Simulation summary

VFeCoGa (space group F-43m)
functional: PBEsol
remark: without LO-TO splitting
top optical phonon: 258 cm⁻¹

CaSnTeO6 (space group P312, trigonal)
functional: PBEsol
energy of formation: -1.84 eV per atom

Ti4AuSiC2 (space group P-6m2, hexagonal)
functional: PET-MAD-S 1.6 (machine-learned potential)
remark: without LO-TO splitting
top optical phonon: 612 cm⁻¹

ScAl2B6 (space group P6/mmm, hexagonal)
functional: TM
theoretical band gap: 0.00 eV

HfV5C3N3 (space group P3m1, trigonal)
functional: HSE03+SOC
density of states within about 0.4 eV of the Fermi level: 0.375 states/eV per atom

Ti2TaCu3 (space group Pmmm, orthorhombic)
functional: HSE12s
remark: doubtful: it relaxed to a cell whose proportions differ from the given one's by over 8%
bulk modulus: 140 GPa

Ti2PdIn (space group P4/mmm, tetragonal)
functional: PBEsol
theoretical band gap: 0.00 eV

CuBO2 (space group C2/m)
functional: r2SCAN
theoretical smallest direct gap: 2.100 eV

cubic double perovskite Ba2MgWO6
functional: HSE06@PBE
theoretical smallest direct gap: 4.772 eV

Ga2AlN3 (space group Imm2, orthorhombic), +1% biaxial strain in the (001) plane
functional: PBEsol
volume: 11.2 Å³ per atom

SnTe (space group Cmcm)
functional: rVV10
remark: doubtful: it relaxed to a cell whose proportions differ from the given one's by over 8%
volume: 38.9 Å³ per atom
measured: SnTe (Fm-3m): volume = 31.55 Å³/atom (diffraction)

Au2CdSiTe4 (space group I-42m, tetragonal)
functional: HSE06
theoretical band gap: 0.31 eV

Ba4SnSiSe8 (space group Pm, monoclinic)
functional: r2SCAN
lowest optical phonon at the zone centre (negative if imaginary): 12.68 cm⁻¹
mean electronic relative permittivity: 5.176
long-wavelength refractive index (mean over directions): 2.275

Cd2Zn3STe4 (space group R3m, rhombohedral)
functional: HSE06
mean electron mass: 0.15 electron masses

CaMgAuAl (space group Cmc21, orthorhombic)
functional: r2SCAN+SOC
energy of formation: -0.60 eV per atom

IrIn6 (space group P4/mmm), at 4 GPa
functional: PBEsol
remark: doubtful
density of states within about 0.2 eV of the Fermi level: 0.435 states/eV per atom

alpha-Sn (space group Fd-3m, cubic)
functional: HSE03
density of states within about 0.2 eV of the Fermi level: 0.016 states/eV per atom

InGa3As3N (space group Pm, monoclinic)
functional: r2SCAN+rVV10
volume: 20.5 Å³ per atom

ScTiAg4Al2 (space group P4/mmm, tetragonal)
functional: r2SCAN+rVV10
theoretical band gap: 0.00 eV

CsSbS2 (space group R-3m, rhombohedral)
functional: PBEsol
energy of formation: -0.71 eV per atom

RaMgPH (space group P3m1), +1% biaxial strain in the (0001) plane, other dimensions held
functional: HSEsol
theoretical smallest direct gap: 2.991 eV
energy relative to the unstrained cell: 1.790 meV/atom
mean in-plane stress, positive in tension: 1.383 GPa

Cs2AgBiBr6 (space group Fm-3m, cubic), at 2 GPa
functional: LDA
hole mass (harmonic mean over directions): 0.321 m_e

β-SrCN2, at 8 GPa
functional: PBEsol
change in volume: -10.07 %

Mg2CdO3 (space group Immm)
functional: PBEsol on HSE06 bands + SOC
electron mobility at 300 K (mean over directions): 150.1 cm²/(V s)

CdZn4Te4S (space group I-4, tetragonal)
functional: r2SCAN
remark: without LO-TO splitting
top optical phonon: 277 cm⁻¹

WRh2 (space group Immm, orthorhombic)
functional: PET-OMat-S (machine-learned potential)
bulk modulus: 260 GPa

SrZn3Si (space group I4mm, tetragonal)
functional: PET-MAD-S 1.6 (machine-learned potential)
volume: 19.1 Å³ per atom

CsI2Cl (space group R-3m, rhombohedral)
functional: r2SCAN+D3(BJ)-ATM
highest zone-centre vibration of the computed cell: 183.9 cm⁻¹

WTaNbAl9 (space group Fmm2, orthorhombic)
functional: r2SCAN
electron-phonon coupling constant λ: 0.496
electrons' mean free path at 300 K: 6.063 nm

KAlPH (space group P63mc, hexagonal)
functional: WC
energy of formation: -0.51 eV per atom

PtNi3Al4 (space group Cmmm, orthorhombic)
functional: HSE06
lowest optical phonon at the zone centre (negative if imaginary): 84.99 cm⁻¹

Sr4CoAu (space group P4/mmm, tetragonal)
functional: r2SCAN
energy of formation: -0.03 eV per atom